Simulation summary

CaB2F8 (space group #164), (0001)-plane biaxial strain: +0.8% by rev-vdW-DF2 => computed band gap 7.68 eV
C16H24Cl4CuN2 (space group #5) by HSE06+D3 => computed band gap 2.97 eV; vs lab value: optical gap = 2.53 eV (ligand-to-metal charge-transfer edge)
Co3N (space group P6322), -0.5% biaxial strain in the (11-20) plane by PBEsol+DMFT => computed band gap 0.00 eV
ZnHg2PbTe4 (space group #160) by HSE => computed band gap 0.90 eV
Au, (111)-plane biaxial strain: +1.5% by rSCAN => computed band gap 0.00 eV; vs lab value: unstrained Au (Fm-3m): band gap = 0 eV (a metal, no gap)
SnNi6Sr2 (space group #12), +0.5% axial strain in the [100] direction by MGGAC => computed band gap 0.00 eV
TiCaCl5 (space group #15) by HSE => computed band gap 2.80 eV
YNi2P2 (space group P4/nmm), on the lattice of YIr2P2 by LDA => computed band gap 0.00 eV
Cs3Na6SbAs2O12 (space group I222), +3% shear strain between [010] and [001] by GGA-PBEsol => computed band gap 2.86 eV
NaCuSe (space group Cmme), +2% biaxial strain in the (001) plane by HSE => computed band gap 2.85 eV
AgMg2O6I (space group #146), R3-type order, 100% pairs of dissimilar atoms by N12-SX => computed band gap 2.26 eV
Co2IrSc (space group #123), lattice parameters set to ScIrRh2 values by HSEsol => computed band gap 0.00 eV
YNaO2 (space group #141) by GW (G0W0 from HSE06) => computed band gap 6.93 eV
CrRuP (space group Pnma), at 2.5 GPa by HSE => computed band gap 0.36 eV
TiHf3Se5Te3 (space group #156), +2.4% axial strain in the [1-100] direction by r2SCAN+rVV10 => computed band gap 0.00 eV
Os2YGeP (space group #107) by GGA-PBEsol => computed band gap 0.00 eV